Li-Cd-Pt-Sn compound LiCdPtSn in F-43m by PBEsol+SOC => electronic DOS in a window of about ±0.2 eV centered on the Fermi energy 0.257 states/eV per atom, average band velocity magnitude at E$_{F}$ 9.589 10⁵ m/s
LiFeP in P4/nmm, +1.5% uniaxial strain along [110] by TPSS => electronic DOS in a window of about ±0.2 eV centered on the Fermi energy 0.502 states/eV per atom
C15 HfCo$_{2}$ by PBE (remark: doubtful: the average over energy may be far from the value at the Fermi level itself, and can even change the other way) => electronic DOS in a window of about ±0.2 eV centered on the Fermi energy 1.278 states/eV per atom, spin polarization near the Fermi level -43.18 %
CoNiO2 in R-3m, -3.6% biaxial strain in the (0001) plane by PBE => electronic DOS in a window of about ±0.2 eV centered on the Fermi energy 0.507 states/eV per atom, average band velocity magnitude at E$_{F}$ 1.663 10⁵ m/s, spin polarization near the Fermi level -99.63 %, max. atomic spin moment m$_{s}$ 2.336 μB, strain energy per atom 15.90 meV atom⁻¹, half-trace of the in-plane stress tensor (compression negative) -7.977 GPa
Ni-Cu-Al compound NiCu$_{2}$Al in P2/m, +1% biaxial strain parallel to (001) by optB86b-vdW => electronic DOS in a window of about ±0.2 eV centered on the Fermi energy 0.448 states/eV per atom, average band velocity magnitude at E$_{F}$ 5.333 10⁵ m/s
Ni-Fe compound Ni$_{3}$Fe in R-3m by PBE => electronic DOS in a window of about ±0.2 eV centered on the Fermi energy 1.163 states/eV per atom, average band velocity magnitude at E$_{F}$ 2.777 10⁵ m/s, spin polarization near the Fermi level -68.80 %, max. atomic spin moment m$_{s}$ 2.465 μB [experiment: Ni3Fe (phase not stated): ordered moment = 2.91 μB (for Fe)]
Co2ZrSnH6 in Amm2, spins alternating (100) planes by optB86b-vdW => electronic DOS in a window of about ±0.2 eV centered on the Fermi energy 0.483 states/eV per atom, spin polarization near the Fermi level -3.30 %
HfVO$_{4}$ (hafnium vanadium oxide) in I-4m2 by PBE => electronic DOS in a window of about ±0.2 eV centered on the Fermi energy 0.583 states/eV per atom, spin polarization near the Fermi level 98.60 %, max. atomic spin moment m$_{s}$ 1.030 μB
Al-Fe-Co-Ni compound Al$_{3}$FeCo$_{2}$Ni$_{2}$ in I4mm, +1.6% axial strain in the [100] direction by PBEsol => electronic DOS in a window of about ±0.2 eV centered on the Fermi energy 0.555 states/eV per atom, spin polarization near the Fermi level -19.65 %, max. atomic spin moment m$_{s}$ 2.765 μB, strain energy per atom 2.175 meV atom⁻¹, stress along the uniaxial loading direction (positive for tension) 4.128 GPa
CdSiAsCl in P3m1, on the lattice of CdSiPCl by LDA => electronic DOS in a window of about ±0.2 eV centered on the Fermi energy 0.309 states/eV per atom
lanthanum ferrite (LaFeO$_{3}$) in Pm-3m by PBE => electronic DOS in a window of about ±0.2 eV centered on the Fermi energy 0.447 states/eV per atom, spin polarization near the Fermi level -57.71 %, max. atomic spin moment m$_{s}$ 2.561 μB [experiment: LaFeO3 (orthorhombic perovskite, Pnma): ordered moment = 4.6 μB (for Fe)]
niobium monoxide (NbO) in Pm-3m by PBEsol => electronic DOS in a window of about ±0.2 eV centered on the Fermi energy 0.373 states/eV per atom
Zr3C2 in P63/mmc by SCAN => electronic DOS in a window of about ±0.2 eV centered on the Fermi energy 0.205 states/eV per atom
iron (Fe) in Fm-3m by LDA => electronic DOS in a window of about ±0.2 eV centered on the Fermi energy 1.559 states/eV per atom, average band velocity magnitude at E$_{F}$ 3.877 10⁵ m/s, G$_{VRH}$ 206.8 GPa, Hill Young's modulus E$_{H}$ 517.7 GPa, C$_{11}$ 514.6 GPa, C$_{12}$ 263.8 GPa [experiment: Fe (Im-3m): Young's modulus = 197 GPa (refined iron); Fe (α, bcc, Im-3m): shear modulus = 84 GPa]
CrNbC$_{2}$ (chromium niobium carbide) in P4/mmm by PBEsol => electronic DOS in a window of about ±0.2 eV centered on the Fermi energy 0.639 states/eV per atom, average band velocity magnitude at E$_{F}$ 3.193 10⁵ m/s, spin polarization near the Fermi level 39.71 %, G$_{VRH}$ 180.0 GPa, Hill Young's modulus E$_{H}$ 443.6 GPa, C$_{11}$ 520.2 GPa
delta-niobium nitride by revPBE (remark: doubtful) => electronic DOS in a window of about ±0.2 eV centered on the Fermi energy 0.451 states/eV per atom